Simulation summary

Formula, Space group, System, Method, Remark, Volume [Å^3/atom], measured
GaOSeTl, #25, -, MACE-MPA-0 (machine-learned potential), -, 23.2, -
Ag, -, -, SCAN, -, 16.9, volume 17.06 Å³/atom (diffraction)
Ga2Ge2Te5, #164, -, rev-vdW-DF2, -, 27.0, -
Mo3TlTe3, P63/m, -, PBEsol, -, 24.9, volume 25.20 Å³/atom (diffraction)
rutile-type F2Mg, -, +0.8% uniaxial strain along [110], vdW-DF-C09, -, 11.1, unstrained F2Mg (P42/mnm): volume 10.88 Å³/atom (diffraction)
Ni2RuSi6, #139, at 4.5 GPa, PBEsol, -, 13.2, -
LaLiSe8W2, #82, -, PBEsol, -, 26.3, -
ordered TaSi0.5Ge0.5, #47, -, PBE, -, 16.4, -
wurtzite CdTe, P63mc, -, PBEsol, -, 33.9, CdTe (F-43m): volume 34.01 Å³/atom (diffraction)
Co3FeMnPt3, #47, -, PBE, doubtful, 13.3, -
Hf4Si8Ta3V, #25, -, PBE, -, 16.7, -
monoclinic InGaO3, C2/m, -3% biaxial strain in the (001) plane, PET-OMat-S+D3(BJ) (machine-learned potential), -, 12.1, unstrained InGaO3 (P63/mmc): volume 11.42 Å³/atom (diffraction)
ordered Mg0.5Hg0.25Zn0.25Se, #99, -, vdW-DF-cx, doubtful: it relaxed to a cell whose proportions differ from the given one's by over 8%, 21.0, -
AuLuSn, #186, at 3 GPa, MACE-MPA-0 (machine-learned potential), -, 22.1, AuLuSn (F-43m) at ambient pressure: volume 23.58 Å³/atom (diffraction)
cubic perovskite O3PbSn, -, -, LAK, -, 13.8, O3PbSn (Fd-3m): volume 15.39 Å³/atom (diffraction)
BaCo2Sb2, #129, -, PBE, -, 21.8, -
ordered In0.5Ga0.5Sb, #156, -, PET-OMAD-S (machine-learned potential), -, 31.5, -
Ba2SnO4, Pnma, -, rigid-ion Morse (force field), -, 19.5, Ba2SnO4 (I4/mmm): volume 16.17 Å³/atom (diffraction)
ordered Sc0.6In0.4N, #139, +0.75% biaxial strain in the (110) plane, PBEsol, -, 11.9, -
TaW7, #10, -2.25% uniaxial strain along [001], GFN1-xTB (tight binding), -, 16.6, -
MnFePdNi5, P4/mmm, -, MACE-MPA-0 (machine-learned potential), -, 11.9, -
RuTe2, Pa-3, -, PBE, -, 22.5, volume 21.75 Å³/atom (diffraction)
O3SnSr, #74, -, MACE-MPA-0 (machine-learned potential), -, 13.7, O3SnSr (Pnma): volume 13.07 Å³/atom (diffraction)
Fe3O6S, #146, at 10 GPa, SevenNet-0 (machine-learned potential), -, 10.9, -